the Bethe-Salpeter equation (on r²SCAN's bands, from HSE06's gap) run on vacancy-ordered double perovskite K2PdCl6 (Fm-3m, no. 225), gap: HSE06 finished: energy of the lowest optically active exciton (with Eg from HSE06) = 1.93 eV
DFT-PBE run on orthorhombic LaFeO3 finished: computed electronic band gap = 0.7 eV
r²SCAN+rVV10 run on trigonal Bi2O2Se (P-3m1, no. 164) finished: mass density = 9.16 g/cc, formation energy with respect to competing phases = 83 meV/atom, cohesive energy (E_coh) = 3.73 eV atom⁻¹
DFT (r2SCAN) run on orthorhombic Ba2MnFeO5 (Pma2, no. 28) finished: atomic volume = 14 A^3/atom
DFT-PBE run on GaAlO3 (R-3) finished: mass density = 5.11 g/cc, formation energy with respect to competing phases = 20 meV/atom, cohesive energy (E_coh) = 5.47 eV atom⁻¹
DFT (r2SCAN) run on tetragonal Y5Cd4 (I4/mmm, no. 139) finished: mass density = 6.12 g/cc, formation energy with respect to competing phases = 9 meV/atom, cohesive energy (E_coh) = 3.11 eV atom⁻¹, D(EF) = 0.73 per eV per atom
DFT (r2SCAN) run on hexagonal CaEu2F6 (P-62m, no. 189) finished: computed electronic band gap = 0.4 eV
r²SCAN+U run on hexagonal BaFe4O7 (P6_3/m, no. 176) finished: computed electronic band gap = 2.3 eV
r²SCAN+U run on orthorhombic Ba6Fe2O9 (Cmmm, no. 65) finished: ΔHf = -2.6 eV atom⁻¹
DFT (r2SCAN) run on orthorhombic HfPd (Pnma, no. 62) finished: atomic volume = 18 A^3/atom
DFT (r2SCAN) run on hexagonal LaAuSn (P-6m2, no. 187) finished: ΔHf = -0.9 eV atom⁻¹
DFT (r2SCAN) run on triclinic MnReO4 (P-1, no. 2) finished: atomic volume = 11 A^3/atom
DFT (r2SCAN) run on tetragonal PbF4 (I4/mmm, no. 139) finished: computed minimum direct band gap = 2.92 eV
r²SCAN+U+V (U and V by linear response) run on orthorhombic NiMnCl4 (Fdd2, no. 43), element: Ni finished: maximum atomic moment m_max within r²SCAN+U+V = 4.53 Bohr magnetons
an optimally tuned hybrid (PBE-based, with a spin-orbit correction) run on tetragonal GaPO4 (I-4, no. 82) finished: computed Eg^dir − Eg (optimally tuned hybrid) = 0.23 eV
DFT-PBE run on rhombohedral Ag2O (R-3m, no. 166) finished: atomic volume = 15 A^3/atom [expt.: Ag2O (Pn-3m): volume 17.50 Å³/atom (diffraction)]
r²SCANh run on tetragonal SrLaAlO4 (I4mm, no. 107) finished: atomic volume = 13 A^3/atom
DFT (r2SCAN) run on orthorhombic TmAg4Al (Cmc2_1, no. 36) finished: mass density = 9.42 g/cc, D(EF) = 0.166 per eV per atom
DFT-PBE run on tetragonal Cs2MnCl4 (I4/mmm, no. 139) finished: ΔHf = -1.7 eV atom⁻¹ [expt.: Cs2MnCl4 (phase not stated): formation enthalpy -333.8 kcal/mol, or -2.068 eV/atom (298 K, solution calorimetry)]
DFT (r2SCAN) run on trigonal Fe2Si (P-3m1, no. 164) finished: computed electronic band gap = 0.0 eV
RPBE run on rhombohedral PbZrO3 (R3c, no. 161), compare: mixture finished: volume V from the Hammer–Hansen–Nørskov functional (RPBE) = 15.48 A^3/atom, RPBE enthalpy of formation ΔHf at 0 K = -2.323 eV atom⁻¹ [expt.: PbZrO3 (Pbam): volume 14.25 Å³/atom (300 K, diffraction)]
DFT (r2SCAN) run on orthorhombic Cs3Au3Sb2 (Cmme, no. 67) finished: ΔHf = -0.6 eV atom⁻¹
DFT (r2SCAN) run on rhombohedral CeNiAl4Ge2 (R-3m, no. 166) finished: ΔHf = -0.6 eV atom⁻¹
HSEsol run on orthorhombic CuSbS2 (Pnma, no. 62) finished: ΔHf = -0.3 eV atom⁻¹ [expt.: formation enthalpy -126.9 kJ/mol (powder, 298 K, EMF with a Cu+ solid electrolyte)]